PBE gives HfZrIrP (space group Pm, no. 6) a volume per atom of 18.0 Å³ per atom.

MACE-MPA-0+D3(BJ) (machine-learned potential) predicts that magnesium monosulfide (space group P6_3mc, no. 186) has a volume per atom of 22.4 Å³ per atom. When MgS (Fm-3m) is measured, the volume is 17.61 Å³/atom (diffraction).